Calculations on a surface Co atom (bonded to 7 Si, and to 2 C of the adsorbate; 0.4 Å below the adsorbate-free surface's top heavy atom) beside intact adsorbed CpH on clean CoSi2(111) surface with Si–Co–Si trilayer termination (θ = 0.91 nm⁻²) with r2SCAN+rVV10 yield a shortest Co–Si bond length of 2.25 Å, a largest bonded Co–Si distance of 2.46 Å and a surface–adsorbate Co–C bond length of 2.19 Å.

With HSE06 ΔSCF on r2SCAN+rVV10 geometries, we obtain for an Al atom (bonded to 3 C, and to O of the surface) of intact adsorbed AlEt3 on (0001) surface of α-quartz (SiO2) with 9.7 geminal silanol groups per nm² (θ = 0.70 nm⁻²) (remark: not checked against measurements) a XPS chemical shift of Al 2p3/2 relative to aluminum bonded to 3 C in gaseous triethylaluminum (TEA) of -1.26 eV.

With optB88-vdW//r2SCAN+rVV10, we obtain for the reaction Si-H* + Hacac → Si-acac* + H2 (Hacac = acetylacetone (enol)) on Si(100)-(2×1) with two H per dimer, one on each dimer atom (surface cell area 1.18 nm²) (remark: not checked against measurements) an energy change of reaction from isolated reactants to adsorbed products of -0.69 eV, an overall reaction energy, separated reactants to separated products of -0.58 eV and a ΔE_des (gaseous product) of 0.10 eV.

With ωB97X-D3(BJ), we obtain for gaseous SnCl4(OMe2)⁺ (doublet, in loosely held pieces, cation of: tetrachloro(dimethyl ether)tin) a shortest Sn–Cl interatomic distance of 2.245 Å and an interatomic distance d(Sn-O) of 4.145 Å.

Calculations on a pair of neutral Ne and Ni atoms in vacuum (lowest state found, E(AB) − E(A) − E(B)) with scalar-relativistic ωB97M-V (remark: not checked against measurements) yield an interaction potential at an internuclear distance of 1 Å of 40.94 eV, an interaction potential at an internuclear distance of 1.1 Å of 24.49 eV, an interaction potential at an internuclear distance of 1.2 Å of 14.62 eV, an interaction potential at an internuclear distance of 1.3 Å of 8.817 eV, an interaction potential at an internuclear distance of 1.4 Å of 5.465 eV and an interaction potential at an internuclear distance of 1.5 Å of 3.488 eV.

Calculations on CH2CHCCH2* + O* -> CH2CCHCH* + OH* on Rh (111) with RPBE//rev-vdW-DF2 (remark: not checked against measurements) yield a reaction energy with each species adsorbed separately of 0.34 eV.

With a mean-field microkinetic model on rev-vdW-DF2 (worse than guessing on published processes), we obtain for Mo(110) surface under thermal ALD of Mo with Mo(CH2CHCH2)4 and 1,3-cyclohexadiene supplied in turn (doses: 10 Pa for 2 s then 100 Pa for 10 s, with 5 s purges, chd: 1,3-cyclohexadiene) (remark: this model missed its lab check; the precursor already loosens a ligand as it lands; the model has no sink for the precursor's carbon, so any that stays limits growth; no growth of Mo, with solid MoC favoured; that may be false, as this functional puts deposition too far uphill) a net growth per cycle (GPC) of Mo at 100 °C of 0.00 atoms/nm².

Calculations on an O atom (bonded to 2 Ga and 1 Zn; 3.56 Å from the defect) at an O vacancy (charge +2; the missing O was bonded to 1 Ga and 2 Zn; nearest metals Ga at 2.0 Å, Ga at 3.0 Å, Zn at 3.0 Å, Zn at 3.0 Å and Ga at 3.1 Å) in a-InGaZnO4 cooled at a rate of 270 × 10¹² K/s with LAK on r2SCAN geometries (remark: such values missed their lab check; a learned potential made the glass; includes a lasting rearrangement of the glass) yield a ¹⁷O quadrupole coupling constant (C_Q) of 3.39 MHz.

With r²SCAN, we obtain for brittle cleavage parallel to the (111) crystallographic plane of zinc sulfide [F-43m, cubic] (complementary Zn- and S-terminated surfaces, initial interplanar distance 2.34 Å at the cleavage plane) (remark: not checked against measurements; may depend on the slab's thickness) a relaxed cleavage energy (sum over both faces, 1×1 cell) of 3.17 J/m^2, an unrelaxed work of separation (both surfaces combined) of 3.25 J/m^2 and an unrelaxed cleavage energy per broken bond of 2.56 eV.

Calculations on CdTe [F-43m] (in tension along [100], other stresses relaxed) with RPBE yield a tensile Cauchy stress σ at a strain of 30% of 8.44 GPa.

With ωB97M-V//ωB97X-D3(BJ), we obtain for the gas-phase dissociation SiMe(NCO)⁺ → SiMe⁺ + NCO (remark: not checked against measurements) a reaction energy for dissociation at 0 K of 3.36 eV.

With r²SCAN, we obtain for polar orthorhombic (Pca21) Hf0.25Zr0.75O2 with Gd on 12.5% of the cation sites and compensating vacancies on 3.12% of the O sites (σ = 0, Zr21Hf7Gd4O62 SQS (one configuration), monodomain, direction 1 = longest axis, direction 3 = +P defined from the fluorite structure) (remark: not checked against measurements; the polar phase is strongly distorted; a more distorted form of the stress-free polar phase is lower; linear only in small strains; functionals disagree widely) a substrate-clamped piezoelectric response d33,f along c of -2.32 pm/V.

With transition-state theory on rev-vdW-DF2//r2SCAN+rVV10, we obtain for the reaction Hf(MeCp)2Me(OMe) → C14H19HfO* + H* (by C-H scission; Hf(MeCp)2Me(OMe) = methoxo(methyl)bis(methylcyclopentadienyl)hafnium) at a full inhibitor layer of acetylacetone (enol) (bound by Hacac → C5H7O2* + ½ H2; 2.7 per nm²) on bare W(110) slab (1.48 nm² supercell, gas pressure 10 Pa) (remark: not checked against measurements; an unconfirmed saddle; assumes that the H is carried off; with estimated vibrations) a log10 of the site-normalized net reaction rate in s⁻¹ at 150 °C, with competing channels neglected of -16.0, a log10 of the site-normalized net reaction rate in s⁻¹ at 250 °C, with competing channels neglected of -13.8 and a log10 of the site-normalized net reaction rate in s⁻¹ at 350 °C, with competing channels neglected of -12.2.

With r2SCAN+rVV10//rev-vdW-DF2, we obtain for CpH adsorbed on Al-terminated θ-CuAl2(001) (remark: the same calculation in rev-vdW-DF2 missed its lab check) an adsorption energy, with more negative values meaning stronger binding of -1.73 eV and a formation energy relative to CH4(g) and H2(g) of 5.04 eV.

With transition-state theory on r2SCAN+rVV10, we obtain for MoO2Cl2 adsorbed on a full inhibitor layer of acetic acid (bound by AcOH + OH* → C2H3O2* + H2O; 4.1 per nm²), less one molecule per cell, on amorphous TiO2 with 4.1 OH per nm² (1.46 nm² cell) (remark: not checked against measurements; one patch of a glass that a learned potential made; with estimated vibrations) an activation energy of non-dissociative desorption at 400 °C (Arrhenius) of 0.98 eV, a log₁₀ of the Arrhenius prefactor for desorption of the intact molecule, in s⁻¹, at 400 °C of 17.9, a log10 k_des (k_des in s⁻¹) for desorption of the intact molecule at 250 °C of 8.4, a log10 k_des (k_des in s⁻¹) for desorption of the intact molecule at 400 °C of 10.5 and a log10 k_des (k_des in s⁻¹) for desorption of the intact molecule at 550 °C of 11.8.

Calculations on the gas-phase dissociation SiH2(NMe2) → SiH2 + NMe2 with ωB97M-V//ωB97X-D3(BJ) (remark: not checked against measurements) yield an energy required to break the bond at T = 0 K of 2.86 eV.

Calculations on the reaction O-H* + HfCpCl3 → O-Hf(C5H5)Cl2* + HCl (HfCpCl3 = trichloro(cyclopentadienyl)hafnium) on amorphous Al2O3 with 7.2 OH per nm² (1.11 nm² cell, gas at 10 Pa) with transition-state theory on optB88-vdW//r2SCAN+rVV10 (remark: r2SCAN+rVV10 missed its lab check on sticking probabilities; a higher saddle may lie on the way; a lower path may exist; one patch of a glass that a learned potential made; other bonds change too; the slab has a lower form; with estimated vibrations) yield a decadic logarithm of the reverse reaction rate constant, k in s⁻¹, at 250 °C of 9.9 and a lg of the reactive collision probability at the surface at 250 °C of 0.0.

With r²SCAN, we obtain for Pt substituting for Si in 3C-silicon carbide (defect charge of +2) an isotropic on-site force constant of Pt of 19.7 eV/Å².

Calculations on gallium oxide [C2/m, monoclinic] (beta gallium oxide type, a longest, b shortest, beta = 104 deg, shear loading on (100) parallel to [001], all other strains free to relax) with GGA-PBEsol (remark: the same calculation in r2SCAN missed its lab check; the crystal gives way abruptly) yield an ideal shear strength (first maximum of the true stress) of 15.0 GPa.

Calculations on tetragonal (P42/nmc) Hf0.5Zr0.5O2 with Y on 6.25% of the cation sites, Sc on 6.25% of the cation sites and compensating vacancies on 3.12% of the O sites (stress-free, one quasi-random Hf14Zr14Y2Sc2O62 cell) with r2SCAN+rVV10 (remark: this method missed its lab check; the polar phase is strongly distorted) yield an E − E_Pca2_1 of -3.7 meV per formula unit.

With scalar-relativistic LDA, we obtain for an isolated pair of neutral N and Si atoms (lowest electronic state found, relative to the separate atoms) (remark: not checked against measurements) an interaction potential at an internuclear distance of 0.9 Å of 36.00 eV, an interaction potential at an internuclear distance of 1 Å of 18.34 eV, an interaction potential at an internuclear distance of 1.1 Å of 7.192 eV, an interaction potential at an internuclear distance of 1.2 Å of 0.519 eV, an interaction potential at an internuclear distance of 1.3 Å of -3.237 eV and an interaction potential at an internuclear distance of 1.4 Å of -5.142 eV.

Calculations on the aqueous cleavage of the Si-O bond of Si(OH)2(O⁻)-OSiH3 (a cluster model of SiO2 in an alkali) by HF (3 further explicit waters, etchant at 1 mol/L, associative path) with PBE0-D3(BJ)/SMD//B3LYP-D4 (remark: this method missed its lab check) yield a Gibbs free energy of activation ΔG‡ at 25 °C for the greatest climb from the reactants or any previously reached minimum of 49.3 kJ mol⁻¹ and a lg(k/s⁻¹) per bond from Eyring theory at 25 °C and c(etchant) = 1 mol/L of 4.2.

With RPBE//rev-vdW-DF2, we obtain for the reaction Mo((CH3)3CN)2(CH3NCH2)(N(CH3)2)* → Mo((CH3)3CN)2(N(CH3)2)* + CH3NCH2* on Si-terminated hexagonal MoSi2(10-11) (remark: only an estimate, as no saddle converged) an activation energy from the adsorbed reactant of 0.69 eV.

With rev-vdW-DF2//r2SCAN+rVV10, we obtain for H2O adsorbed on bare bixbyite Y2O3(111) (coverage 0.52 per nm², intact) (remark: at best metastable, as a reacted form is lower in r2SCAN+rVV10) an Ead (negative values indicate attraction to the surface) of -0.93 eV.

With scalar-relativistic Hartree-Fock, we obtain for an isolated pair of neutral Cr and Au atoms (lowest electronic state found, relative to the separate atoms) (remark: not checked against measurements) an interaction potential at an internuclear distance of 0.3 Å of 10480.7 eV, an interaction potential at an internuclear distance of 0.35 Å of 6978.7 eV, an interaction potential at an internuclear distance of 0.4 Å of 4748.1 eV, an interaction potential at an internuclear distance of 0.45 Å of 3334.5 eV, an interaction potential at an internuclear distance of 0.5 Å of 2410.8 eV and an interaction potential at an internuclear distance of 0.6 Å of 1326.2 eV.

With B2GP-PLYP-D3(BJ)//ωB97X-D3(BJ), we obtain for gaseous RhClBr2 (name: dibromochlororhodium) (remark: not checked against measurements; a ground state's spin is unsure; not a one-electron transition, so may not be a spectrum's first strong band) a vertical detachment energy (VDE) of the anion of 4.50 eV.

With r²SCAN, we obtain for CrB-type niobium monoboride [Cmcm, orthorhombic] (unit cell chosen so that c < a < b) a unit-cell parameter a of 3.298 Å, a cell parameter along the b axis of 8.745 Å and a c of 3.167 Å. In the lab, it shows a = 3.296, b = 8.722, c = 3.165 Å (polycrystal, 295 K, powder X-ray diffraction, on the paper's own axes).

With scalar-relativistic PBE0, we obtain for a pair of neutral O and Ta atoms in vacuum (lowest state found, head-on (180° c.m. scattering), c.m. energies) (remark: not checked against measurements) a closest-approach distance at 300 eV of 0.674 Å, a closest-approach distance at 1000 eV of 0.4752 Å and a closest-approach distance at 3000 eV of 0.3233 Å.

Calculations on a Ge dangling bond (backed by two Ge and one O) with added OH near the interface of HfO2 on Ge(001) (0.3 Å into the Ge from interface 2, the lower (001) face of Ge against HfO2) with HISS (remark: one site in one model; the site was built around H, so may be tight; a lower structure may be missing; the passivant also bonds to other atoms; includes a wider rearrangement of the stack; not checked against measurements) yield a passivation reaction energy (negative if exothermic) exchanging atoms with O2 molecules and H2 molecules (Fermi level at mid-gap of Ge) of -3.67 eV and a passivation reaction energy ΔEr (products minus reactants, H2O source, 1/2 H2 by-product, EF at mid-gap of Ge) of -0.91 eV.

Calculations on a C atom (in C2H6N; bonded to 3 H and N; C-N 1.44 Å) of reacted Zr(NMe2)4 (split into C6H18N3Zr (on O and Zr) and C2H6N (on Zr)) on bare monoclinic ZrO2(-111) (coverage 0.75 per nm²) with PBEsol ΔSCF on r2SCAN+rVV10 geometries (remark: its lab check passed, but had no case like this; other products may be lower) yield an EB(C 1s) (adsorbate-free surface E_vac = 0, calibrated to one experimental line) of 290.06 eV.

Calculations on the gas-phase ion-pair formation e⁻ + SnCl2I → SnClI⁺ + Cl⁻ + e⁻ with B2GP-PLYP-D3(BJ)//ωB97X-D3(BJ) (remark: not checked against measurements) yield an Eth (thermochemical, 0 K) of 7.56 eV.

With LAK on r2SCAN geometries, we obtain for an O atom (bonded to 4 Zn at 1.93 to 2.04 Å) in amorphous In-Ga-Zn oxide (In:Ga:Zn = 1:1:2) (defect-free, quenched sample 5) (remark: such values missed their lab check; a learned potential made the glass) a ¹⁷O quadrupole coupling constant (C_Q) of 1.54 MHz.